First-principles data

With DFT (r2SCAN), we obtain for strontium bismuth oxide (SrBi$_2$O$_4$) (C2/m, no. 12) a calculated least direct gap of 3.27 eV.

With DFT (r2SCAN), we obtain for the (001) facet of yttrium zirconium nitride (YZr$_2$N$_3$) (I4/mmm, no. 139) a surface energy of 1.35 J/m2.

With diffusion Monte Carlo on cohesion (with LDA's fixed nodes), we obtain for Sr2O(CN2) (R-3m) a cohesive energy by diffusion Monte Carlo of 5.51 eV per atom.

With hybrid DFT (HSE06), we obtain for alpha-quartz SiO$_2$ a calculated least direct gap of 8.08 eV. When SiO2 (P42/mnm) is measured, the optical gap is 8.75 eV (single crystal, 290 K, optical absorption threshold).

With DFT (r2SCAN), we obtain for the (0001) surface of CaB2C6 (P6/mmm) a work function of 2.51 eV.

With DFT (r2SCAN), we obtain for the (110) facet of Mn$_2$LaGeN (Cmcm, no. 63) a surface energy of 1.51 J/m2.

Calculations on rubidium mercury sulfide (Rb$_4$HgS$_3$) (Cc, no. 9) with DFT (r2SCAN) yield a shear modulus of 5 GPa and a Young's modulus of 13 GPa.

Calculations on calcium vanadium oxide (Ca$_2$VO$_3$) (P$\bar{3}$m1, no. 164) with r2SCAN+U yield a calculated least direct gap of 2.35 eV.